Calculated properties

Q: What does SevenNet-l3i5 (machine-learned potential) give for InTi5 (space group P-62m, hexagonal)?
A: The formation enthalpy is -0.08 eV per atom.

Task: estimate the HSE06+D3(BJ) result for Ca3Sb2S4Te2 (space group R-3m, rhombohedral).
Answer: bulk modulus K 52 GPa

Q: What does r2SCAN meta-GGA give for V2Ta2CN (space group Pm, monoclinic)?
A: The length of lattice vector a is 4.670 Å, the lattice constant b is 3.004 Å, the lattice parameter c is 5.200 Å, the density is 11.15 g/cm³, the average nearest-neighbor distance is 2.072 Å and the conventional unit cell angle β is 90.10 degrees.

Q: What does r2SCAN+SOC give for PdAuAgIn (space group P42/mmc)?
A: The calculated electronic band gap is 0.00 eV.

Task: estimate the DFT (PBEsol) result for TaW2B6 (space group R-3m).
Answer: bulk modulus K 323 GPa

Q: What does r2SCAN+rVV10 give for BeO (space group P42/mnm)?
A: The volume per atom is 7.1 A^3/atom.
Experiment gives it a volume of 6.97 Å³/atom (diffraction).

Q: What does PBEsol+DMFT give for Al3RhZr3Ge2 (space group P-62m, hexagonal)?
A: The largest screened d-shell local moment in the paramagnetic phase is 0.054 Bohr magnetons, the maximum short-time (τ = 0) d-shell moment is 1.141 Bohr magnetons and the quasiparticle mass enhancement is 1.008.

Task: estimate the optB88-vdW result for IrRu5CrTi (space group Amm2, orthorhombic).
Answer: calculated electronic band gap 0.00 eV